BaCa<sub>2</sub>Zn<sub>11</sub> (#71) by SevenNet-0 (machine-learned potential) -> volume 19.9 Å³/atom
HfTi<sub>3</sub>Ge<sub>2</sub> (#42) by HSE06 -> volume 16.9 Å³/atom
Co<sub>2</sub>FeNi (#25) by SevenNet-l3i5 (machine-learned potential) -> volume 11.0 Å³/atom
Co<sub>3</sub>NiAl<sub>3</sub> (#160) by PBEsol -> volume 12.0 Å³/atom
Ta<sub>3</sub>NbRh<sub>12</sub> (#229) by MS1 -> volume 14.3 Å³/atom
PtNi<sub>2</sub>Te<sub>3</sub>Se<sub>2</sub>S (#1) by r²SCAN+rVV10 -> volume 20.5 Å³/atom
HfTa2MoC3 (R3m) by SevenNet-l3i5 (machine-learned potential) -> volume 12.7 Å³/atom
Ti<sub>3</sub>Fe<sub>2</sub>Ga (#123) by PBEsol -> volume 13.4 Å³/atom
LaFAt<sub>2</sub> (#160) by PET-MAD-S 1.6+D3(BJ) (machine-learned potential) -> volume 32.4 Å³/atom
YF3 (Pm-3m) by PET-MAD-S 1.6 (machine-learned potential) -> volume 20.5 Å³/atom [observed: YF3 (Pnma): volume 11.95 Å³/atom (diffraction)]
V<sub>3</sub>Cr (#71) by PET-OMat-S (machine-learned potential) -> volume 12.9 Å³/atom
RbHgBr<sub>3</sub> (#12) by PBEsol -> volume 36.1 Å³/atom
BaEuH<sub>2</sub>Cl<sub>2</sub> (#74) by r²SCAN -> volume 21.1 Å³/atom
PtCuAl<sub>3</sub> (#156) by PET-OMAD-S (machine-learned potential) -> volume 15.3 Å³/atom
Cr<sub>3</sub>Ir (#71) by PBEsol -> volume 12.0 Å³/atom [observed: Cr3Ir (Pm-3n): volume 12.71 Å³/atom (diffraction)]
CaRh<sub>2</sub>B<sub>2</sub> (#70) by PBEsol -> volume 14.1 Å³/atom [observed: volume 14.29 Å³/atom (diffraction)]
Sc<sub>2</sub>Cu<sub>2</sub>Zn<sub>3</sub> (#12) by PBEsol -> volume 15.4 Å³/atom
LaGa<sub>2</sub>SiGe (#156) by r²SCAN -> volume 22.3 Å³/atom
Mg<sub>2</sub>Cd<sub>3</sub>SSe<sub>4</sub> (#160) by PET-MAD-S 1.6 (machine-learned potential) -> volume 27.0 Å³/atom
V4Co5RhPt2 (Cm) by MACE-MPA-0 (machine-learned potential) -> volume 12.6 Å³/atom
Co4Si3Ge (Cm) by r²SCAN -> volume 11.9 Å³/atom
Sr5CaO6 (C2/m) by LDA -> volume 15.8 Å³/atom
Ba3Al2O6 (I4/mmm) by PBEsol -> volume 14.7 Å³/atom
CeYAg<sub>4</sub>In<sub>2</sub> (#123) by PET-OMat-S (machine-learned potential) -> volume 22.1 Å³/atom
Ta<sub>3</sub>NbNi<sub>4</sub>Pt<sub>4</sub> (#25) by PBEsol -> volume 14.2 Å³/atom
Zr2ZnGa (Fmmm) by PBEsol -> volume 17.9 Å³/atom
Co<sub>2</sub>Ni<sub>2</sub>Cu<sub>3</sub> (#166) by PBEsol -> volume 10.8 Å³/atom
MnNi<sub>3</sub> (#194) by PET-OMat-S (machine-learned potential) -> volume 11.3 Å³/atom [observed: MnNi3 (Pm-3m): volume 11.60 Å³/atom (diffraction)]
La2FeCoO6 (R-3) by PBEsol -> volume 11.2 Å³/atom
Ta<sub>3</sub>V<sub>3</sub>Si<sub>2</sub> (#155) by r²SCAN+SOC -> volume 14.7 Å³/atom
TaWS<sub>3</sub>Te (#8) by optB88-vdW -> volume 21.2 Å³/atom
InGa<sub>3</sub>N<sub>2</sub>As<sub>2</sub> (#156) by r²SCAN -> volume 17.7 Å³/atom